Task: estimate the r2SCAN meta-GGA result for In3CdBa [I-4m2] (+2% uniaxial strain along [100], other dimensions held).
Answer: DOS within ~0.2 eV of E_F 0.335 states/eV per atom, strain-induced change in total energy 2.442 meV per atom and uniaxial stress (tension positive) 1.167 GPa

Task: estimate the HSE06 hybrid DFT result for Cd3Pd2 [P-3m1].
Answer: computed VBM–CBM gap 0.00 eV

Q: What does DFT (PBEsol) give for Mg2OS [Pmmn] (+1.6% biaxial strain in the (001) plane)?
A: The strain-induced change in total energy is 3.905 meV per atom and the direction-averaged in-plane stress σ_ip (positive for tension) is 3.037 GPa.

Q: What does DFT (PBEsol) give for W2Pt [I4/mcm]?
A: The C33 is 599.7 GPa, the C44 is 127.4 GPa, the polycrystalline Poisson's ratio ν (Hill average) is 0.374, the isotropic aggregate V_P is 4.620 km s⁻¹, the isotropic aggregate V_S is 2.071 km s⁻¹ and the elastic-constant Debye temperature T_D is 275.6 K.

Q: What does DFT (PBEsol) give for PbSi4C5 [I-4m2]?
A: The C33 is 318.2 GPa, the C44 is 166.8 GPa, the polycrystalline Poisson's ratio ν (Hill average) is 0.205, the isotropic aggregate V_P is 8.384 km s⁻¹, the isotropic aggregate V_S is 5.105 km s⁻¹ and the elastic-constant Debye temperature T_D is 741.1 K.

Q: What does optPBE-vdW give for GaCrS3 [Cmc2_1]?
A: The m_e* is 1.03 m0.

Q: What does r2SCAN meta-GGA give for BeZn3S2Te2 [Amm2]?
A: The formation energy is -0.70 eV per atom.

Q: What does r2SCAN meta-GGA give for CuSrH4 [I4/mcm]?
A: The formation energy is -0.10 eV per atom.

Q: What does SG4 give for KGeP [R3m]?
A: The m_e* is 0.30 m0.

Task: estimate the DFT (PBEsol) result for Zn3Hg3Cd2Se8 [P3m1].
Answer: lowest optical-branch frequency at the BZ center (negative for an imaginary mode) 15.91 1/cm, direction-averaged lattice contribution to the thermal conductivity at 300 K 1.086 W m⁻¹ K⁻¹, κ_ph(300 K) perpendicular to the c axis 1.305 W m⁻¹ K⁻¹ and direction-averaged lattice contribution to the thermal conductivity at 300 K with every element isotopically pure 1.100 W m⁻¹ K⁻¹

Q: What does DFT (PBEsol) give for RbCsO2 [C222_1]?
A: The volume is 23.4 Å³/atom.

Task: estimate the HSE06 hybrid DFT result for InS [Pnnm] (remark: doubtful: the result may owe much to the strain of another method's geometry).
Answer: computed smallest direct gap 2.541 eV
As measured, it has a smallest direct gap of 2.45 eV (single crystal, 290 K, electroreflectance).